crystal	symmetry	case	measured	theory	remark	result
TiSnS4	P3m1	pressure: 1 GPa	-	PBE+rVV10L	doubtful: the gap is so narrow that the bands may be inverted	hole effective mass mh* harmonically averaged over directions 0.662 m_e
Ti2PtCo	P4/mmm	-	-	PET-OMat-S (machine-learned potential)	-	E_f -0.59 eV per atom
In2ScAlN4	Pm	-	-	DFT-PBEsol	-	a 5.858 Å; lattice parameter b 3.384 Å; c lattice constant 5.932 Å; theoretical density 5.369 g/cm3; avg. NN distance rNN 2.001 Å; conventional unit-cell parameter β 109.9 deg
HgMgSe2	P63mc	-	-	DFT-PBEsol	-	bulk elastic modulus 49 GPa
MgAgAs-type hafnium nickel tin	-	-	a = 6.08 Å (half-Heusler, synchrotron powder XRD), density = 10.5 g/cm³ (AgAsMg type, powder, X-ray density)	DFT-PBEsol	-	a 6.040 Å; theoretical density 10.73 g/cm3; avg. NN distance rNN 2.615 Å
antifluorite lithium selenide	Fm-3m	-	-	GW (G₀W₀@PBE)	-	calculated Eg^dir 5.010 eV
calcite-type cadmium carbonate	-	+1.5% (10-10) biaxial strain	-	DFT-PBEsol	-	calculated energy band gap 2.58 eV
BaSrHfZrO6	F-43m	-	-	HSE06@PBE	-	calculated Eg^dir 5.270 eV
Ba3CaP2O	P4/mmm	-	-	DFT-PBE	-	a 4.534 Å; c lattice constant 11.71 Å; theoretical density 3.656 g/cm3; avg. NN distance rNN 2.725 Å
Ti2ZnSn	Pmmm	at 6 GPa	-	DFT-PBEsol	-	a 2.882 Å; lattice parameter b 3.953 Å; c lattice constant 5.601 Å; theoretical density 7.282 g/cm3; avg. NN distance rNN 2.714 Å; shortest Ti nearest-neighbour distance 2.639 Å
germanium dioxide	P6222	cell parameters taken from TiO2	unstrained GeO2 (P42/mnm): electronic permittivity = 4.1 (in the basal plane); unstrained GeO2 (amorphous): refractive index = 1.607 (at 589 nm); unstrained GeO2 (hexagonal, P3121): size of the birefringence = 0.04	DFT-r2SCAN	-	softest optical mode frequency at q = 0 (negative if unstable) 103.2 cm-1; average ε∞ 2.826; direction-averaged n(0) 1.681; refractive index difference ne − no 0.018
cubic perovskite cesium calcium fluoride	Pm-3m	shear strain of +1.12% between the [110] and [001] directions	-	DFT-PBE	-	strain energy Es 0.179 meV/atom; shear stress 0.265 GPa